Simulation summary

* Li₂CaGe [Pnma, #62]: HSE06 formation energy -0.48 eV per atom
* ThIrH₅ [Pmc2₁, #26]: r2SCAN formation energy -0.39 eV per atom
* KAsO₃ [C222₁, #20]: HSE06 formation energy -1.55 eV per atom
* scheelite-type KTcO₄, no spin: r2SCAN formation energy -1.85 eV per atom; vs measured: KTcO4 (I41/a): formation enthalpy -1022 kJ/mol (assessed cycle from measured solution and combustion enthalpies)
* Rb2SiF6 [P-3m1]: r2SCAN formation energy -3.41 eV per atom; vs measured: Rb2SiF6 (Fm-3m): formation enthalpy -2838 kJ/mol (single crystal, 298 K)
* Na₂ZnO₂ [P2₁/c, #14]: r2SCAN formation energy -1.53 eV per atom; vs measured: Na2ZnO2 (phase not stated): formation enthalpy -188 kcal/mol, or -1.63 eV/atom (298 K)
* PbPtF6 [R-3m]: HSE06 formation energy -1.86 eV per atom
* Cu2CdHfTe4 [P-42m]: HSEsol formation energy -0.38 eV per atom
* Ti₄H₅ [P4̄2m, #111]: r2SCAN formation energy -0.45 eV per atom
* Ir₂Zn₃ [R3̄m, #166]: r2SCAN formation energy -0.16 eV per atom
* CaGa₂SiN₄ [Pmn2₁, #31]: PBE formation energy -0.78 eV per atom
* Re₂P [Pnma, #62]: r2SCAN formation energy -0.31 eV per atom
* TaVCoB₅ [Cmcm, #63]: r2SCAN formation energy -0.60 eV per atom
* LiNdTeS [R3̄m, #166]: r2SCAN formation energy -1.76 eV per atom
* hexagonal K₃Bi [P6₃/mmc, #194]: PBE formation energy -0.39 eV per atom; vs measured: formation enthalpy -226.4 kJ/mol
* MnV₂O₆ [P2₁/c, #14]: r²SCAN+U formation energy -2.28 eV per atom; vs measured: MnV2O6 (C2/m): formation enthalpy -477.9 kcal/mol (powder, 298.15 K, from the elements, solution calorimetry)
* Mg3Zn7Te10 [P-4m2]: PBEsol formation energy -0.52 eV per atom
* NdRh6TlB2 [Fm-3m]: PBEsol formation energy -0.40 eV per atom
* W₄O₁₁Cl₂ [P3m1, #156]: r2SCAN formation energy -2.14 eV per atom
* Cu₅Fe₃O₆Cl₂ [I4̄3m, #217]: r2SCAN formation energy -0.98 eV per atom
* sulvanite Cu₃NbSe₄: r2SCAN formation energy -0.61 eV per atom
* LiLu₂NbO₆ [R3, #146]: HSE06 formation energy -3.14 eV per atom
* V₂MoFe₂Be₁₈ [Fd3̄m, #227]: r2SCAN formation energy -0.02 eV per atom
* K₃(BH₄)(B₁₂H₁₂) [R3, #146]: r2SCAN formation energy -0.41 eV per atom
* chalcopyrite TlCuS2 [I-42d]: r2SCAN formation energy -0.32 eV per atom; vs measured: formation enthalpy -98.61 kJ/mol (298 K, EMF with liquid electrolyte)
* Er₂NiSb₂ [R3m, #160]: r2SCAN formation energy -1.13 eV per atom
* SiOTe [R3̄, #148]: PBE formation energy -1.30 eV per atom
* CsPO₃ [P2₁/c, #14]: r2SCAN formation energy -2.45 eV per atom; vs measured: formation enthalpy -1241 kJ/mol (298.15 K, National Bureau of Standards evaluation)
* NbMnH [P4/nmm, #129]: r2SCAN formation energy -0.09 eV per atom
* LiCrAs [P4/nmm, #129]: PBE formation energy -0.42 eV per atom
* Ti2O3(SO4) [P6222]: HSE06 formation energy -2.37 eV per atom
* Rb3Pd2Sc3Se10 [Cm], no spin: r²SCAN+rVV10 formation energy -1.31 eV per atom